formula; symmetry; case; theory; remark; result; expt.
IrCoNi2Si4; Pm; -1.2% biaxial strain in the (001) plane; PET-OMat-S (machine-learned potential); -; V/N 12.5 Å³ per atom; -
Ti5CN4; R-3m, rhombohedral; under biaxial strain of -1% in the (0001) plane; PBEsol; -; "lattice parameter a 2.957 Å; c-axis length 36.79 Å; density 5.497 g/cm3; nearest-neighbor distance averaged over all atoms 2.097 Å; shortest N nearest-neighbour distance 2.093 Å; longest N bond length in the first coordination shell 2.122 Å"; -
MgGdFe4; F-43m, cubic; -; PBEsol; not the ground state; magnetic moment 2.40 Bohr magnetons per atom; -
La3NbO7; Cmcm; -2.4% biaxial strain in the (001) plane; PBEsol; -; V/N 14.2 Å³ per atom; unstrained La3NbO7 (Cmcm): volume = 15.01 Å³/atom (diffraction)
InCrO3; R3c, rhombohedral; -; PBE; doubtful; hole eff. mass (directional harmonic avg.) 3.523 m_e; -
WMoAl10; P312, trigonal; -0.5% axial strain in the [11-20] direction; PBE; -; ⟨ε_⊥⟩ 0.092 %; -
Cd3SeTe2; P-3m1, trigonal; at 1 gigapascals; PBE; -; V/N 26.3 Å³ per atom; -
Ba3Hf2Te7; I4/mmm, tetragonal; -; PET-MAD-S 1.6 (machine-learned potential); -; enthalpy of formation -1.47 eV per atom; -
B2 nickel monoaluminide; -; -; RPBE; -; bulk modulus 146 GPa; bulk modulus = 158 GPa
Ca3ZnO4; Pm-3m; -; PBE; -; enthalpy of formation -2.49 eV per atom; -
Na2MgSn; P63/mmc, hexagonal; under biaxial strain of +3% in the (0001) plane; PBEsol; without LO-TO splitting; highest-frequency Γ mode without LO–TO splitting 197 1/cm; -
Mg2SiO4; P-3m1; +3% biaxial strain in the (10-10) plane; rigid-ion Morse (force field); -; V/N 11.2 Å³ per atom; unstrained Mg2SiO4 (Pnma): volume = 10.36 Å³/atom (295 K, diffraction)